First-principles data

With SCAN+rVV10, we obtain for BAlAs2 (Pmm2) (-1.5% biaxial strain in the (001) plane) a mean atomic volume of 17.5 Å^3/atom.
Calculations on tetragonal CdHgZn2Se4 (I-4) with HSE yield a mean atomic volume of 26.0 Å^3/atom.
Calculations on InGa4AlSb6 (P3m1) (-4.5% uniaxial strain along [11-20]) with SOGGA yield a mean atomic volume of 28.7 Å^3/atom.
Calculations on tetragonal TiNi2Si2 (I4/mmm) with GGA-PBEsol yield a mean atomic volume of 12.6 Å^3/atom.
Calculations on monoclinic MgCu2SnSe3Te (Cm) with r²SCAN yield a mean atomic volume of 25.4 Å^3/atom.
Calculations on hexagonal W4Ni3 (P6/mmm) with PET-OMat-S (machine-learned potential) yield a mean atomic volume of 13.7 Å^3/atom.
With MACE-MPA-0 (machine-learned potential), we obtain for zinc-blende AlAs (F-43m) (-1% biaxial strain in the (111) plane) a mean atomic volume of 23.1 Å^3/atom. When unstrained AlAs (F-43m) is measured, the volume is 22.67 Å³/atom (diffraction).
Calculations on LaLuZrGa2 (I-4m2) with HSE yield a mean atomic volume of 25.2 Å^3/atom.